Computed values

1. SrRuTeO6 in P312: SevenNet-l3i5 (machine-learned potential) average volume per atom 14.7 A^3/atom
2. AgTaS3 in Cmcm: DFT (PBEsol) average volume per atom 17.9 A^3/atom; vs expt.: volume 18.39 Å³/atom (diffraction)
3. Ca4ZnCdSi2 in P4/mmm: PET-OMat-S (machine-learned potential) average volume per atom 24.7 A^3/atom
4. FrLi3S2 in P-3m1: rSCAN average volume per atom 33.9 A^3/atom
5. CuWS4 in C2/c: rev-vdW-DF2 average volume per atom 20.2 A^3/atom
6. TaPt2SeS4Te in Cm: rev-vdW-DF2 average volume per atom 20.9 A^3/atom
7. Cd10S2Te3Se5 in Pm: DFT (r2SCAN) average volume per atom 30.0 A^3/atom
8. LaCoBN in P4/nmm: DFT (PBEsol) average volume per atom 12.5 A^3/atom
9. Sc2Fe3Si in P6_3/mmc: DFT (r2SCAN) (remark: doubtful) average volume per atom 14.6 A^3/atom
10. Fr3HBrF in C2/m: hybrid DFT (HSE06) average volume per atom 40.3 A^3/atom
11. γ-H4NBr in P4/nmm: DFT-LDA average volume per atom 9.9 A^3/atom; vs expt.: volume 11.70 Å³/atom (diffraction)
12. Zr3TiNi4Ge4 in P-43m: hybrid DFT (HSE06) average volume per atom 16.2 A^3/atom